Calculated properties

YGa4N5 in R-3m
functional: PBEsol
volume: 10.4 Å³ per atom

GeTiO3 in Amm2, #38
functional: LDA
volume: 11.6 Å³ per atom

Lu2Zn17 in R-3m, #166, +2.4% equibiaxial strain in (0001)
functional: PBEsol
volume: 15.5 Å³ per atom
experiment: unstrained Lu2Zn17 (R-3m): volume 15.85 Å³/atom (diffraction)

Ni3Sn3Sb in Cm
functional: SevenNet-0 (machine-learned potential)
volume: 18.3 Å³ per atom

TiSn2SiO8 in P3m1, #156, at p = 1 GPa
functional: rigid-ion Morse (force field)
volume: 24.0 Å³ per atom

InAl3Sb4 in Pmm2, #25
functional: PET-MAD-S 1.6 (machine-learned potential)
volume: 29.4 Å³ per atom

NiZnSe2 in R-3m
functional: PBEsol
volume: 16.5 Å³ per atom

TlPbI3 in Pm-3m, #221
functional: MS2
volume: 48.5 Å³ per atom
experiment: TlPbI3 (Cmcm): volume 40.81 Å³/atom (diffraction)

Hf2RuNi in P4/mmm, #123, +1% equibiaxial strain in (001)
functional: PBEsol
volume: 16.2 Å³ per atom

AgGaTi2O6 in P4/mmm, #123
functional: MACE-MPA-0 (machine-learned potential)
volume: 11.5 Å³ per atom

AlB3N2P2 in P3m1, #156, +2.4% equibiaxial strain in (0001)
functional: GFN1-xTB (tight binding)
volume: 11.2 Å³ per atom

pyrite-type MgO2, +1% equibiaxial strain in (110)
functional: PBE
volume: 10.0 Å³ per atom

layered perovskite Sr2RuO4, +3% equibiaxial strain in (100)
functional: PET-OMat-S (machine-learned potential)
volume: 14.5 Å³ per atom
experiment: unstrained Sr2RuO4 (I4/mmm): volume 13.64 Å³/atom (diffraction)

cubic BaZrO3 in Pm-3m, #221, under uniaxial strain of +2.4% in the [111] direction
functional: revPBE
volume: 15.5 Å³ per atom
experiment: unstrained BaZrO3 (Pm-3m): volume 14.73 Å³/atom (diffraction)

CdMgTe2 in P3m1
functional: SevenNet-l3i5 (machine-learned potential)
volume: 35.5 Å³ per atom

Cd2SO in P4/mmm
functional: r2SCAN
volume: 16.9 Å³ per atom